Simulation summary

Within r2SCAN, AlInGaBSbAs3 [Pm] is found to have a conduction-band effective mass of 0.17 m_0.
Within HISS, ScZrZn [P4/nmm] (on the lattice of ScZrAl) is found to have a DOS within ~0.2 eV of EF of 0.493 states/eV per atom.
Ta4Ni3 [P6/mmm] was studied in EAM (force field), where its mean atomic volume equals 14.7 Å^3/atom.
Within PBEsol, Ca₂AlGa₃Te₈ (calcium aluminum gallium telluride) [Pm] is found to have a mean atomic volume of 30.2 Å^3/atom.
orthorhombic barium silicide (ε_[010] = -3%, uniaxial) was studied in MVS, where its theoretical lowest direct bandgap equals 1.282 eV. In the lab, BaSi2 (Pnma) shows a smallest direct gap of 1.39 eV (film, 500 nm, 295 K, direct absorption edge from photocurrent spectrum).
Within r2SCAN, CaSF [C2/m] (constrained to the BaSF lattice) (remark: without LO-TO splitting) is found to have an ω_max(Γ) of 473 1/cm.
Within HSE03, ordered Sr₀.₅Ca₀.₅ [R3̄m] is found to have a theoretical bandgap energy of 0.00 eV.
Within B1WC, LaSF (lanthanum sulfofluoride) [P4/nmm] is found to have a theoretical bandgap energy of 2.43 eV. As measured, it has an optical gap of 3.0 eV (tetragonal, PbFCl type, diffuse reflectance).
Within HISS+SOC, Ca₂SnTe₃ (calcium tin telluride) [Immm] (ε_[010] = +2%, uniaxial) is found to have a theoretical bandgap energy of 1.56 eV.
Hf₂PS₂ [R3̄m] was studied in HSE06+D3(BJ), where its E_f equals -1.69 eV/atom.
intermetallic Hf₃Mo [Immm] was studied in r2SCAN (remark: without LO-TO splitting), where its ω_max(Γ) equals 200 1/cm.
SiWCN [P3m1] was studied in r2SCAN, where its mean atomic volume equals 10.9 Å^3/atom.
Hf₂PdN (hafnium palladium nitride) [R3̄m] was studied in PET-OMat-S (machine-learned potential), where its E_f equals -1.16 eV/atom.
intermetallic MgYZnGa [F4̄3m] (constrained to the MgYAuGa lattice) was studied in BEEF-vdW (remark: without LO-TO splitting), where its ω_max(Γ) equals 202 1/cm.
intermetallic Pd₂PtAg [P4/mmm] was studied in SevenNet-0 (machine-learned potential), where its mean atomic volume equals 16.1 Å^3/atom.
MgLaYAl [F-43m] was studied in HISS (remark: without LO-TO splitting), where its ω_max(Γ) equals 225 1/cm.